{"compound": "monoclinic La2SnGe", "space_group": "Pm, no. 6", "method": "HISS", "cell volume per atom [A^3/atom]": 29}
{"compound": "tetragonal RuGa3", "space_group": "P4_2/mnm, no. 136", "method": "PET-OMat-S+D3(BJ) (machine-learned potential)", "cell volume per atom [A^3/atom]": 18, "experiment": "volume = 17.56 Å³/atom (diffraction)"}
{"compound": "rhombohedral InB4NAs4", "space_group": "R3m, no. 160", "system": "biaxially strained by -1.2% in the (10-10) plane", "method": "vdW-DF2", "cell volume per atom [A^3/atom]": 15}
{"compound": "tetragonal ScZrBi", "space_group": "P4/nmm, no. 129", "method": "MACE-MPA-0 (machine-learned potential)", "cell volume per atom [A^3/atom]": 24}
{"compound": "tetragonal Rh6CuNiAl4", "space_group": "I4/mmm, no. 139", "method": "HSE06", "cell volume per atom [A^3/atom]": 13}
{"compound": "hexagonal Zr3Ga", "space_group": "P6_3/mmc, no. 194", "method": "r²SCAN", "cell volume per atom [A^3/atom]": 21}
{"compound": "tetragonal magnesium sulfide", "space_group": "P4_2/mnm, no. 136", "method": "BEEF-vdW", "cell volume per atom [A^3/atom]": 24, "experiment": "MgS (Fm-3m): volume = 17.61 Å³/atom (diffraction)"}
{"compound": "tetragonal MgCd", "space_group": "P4/mmm, no. 123", "method": "r²SCAN", "cell volume per atom [A^3/atom]": 21, "experiment": "MgCd (Pmma): volume = 21.31 Å³/atom (diffraction)"}
{"compound": "orthorhombic LiZrNO", "space_group": "Pmmn, no. 59", "method": "r²SCAN", "cell volume per atom [A^3/atom]": 11}
{"compound": "Au4Al2Sn3BiSb2", "space_group": "I-42m", "method": "r²SCAN", "cell volume per atom [A^3/atom]": 24}
{"compound": "hexagonal ZrTiGe", "space_group": "P-62m, no. 189", "method": "optB88-vdW", "cell volume per atom [A^3/atom]": 18}
{"compound": "monoclinic SbSe2", "space_group": "C2/m, no. 12", "method": "HSE06+D3(BJ)", "cell volume per atom [A^3/atom]": 26}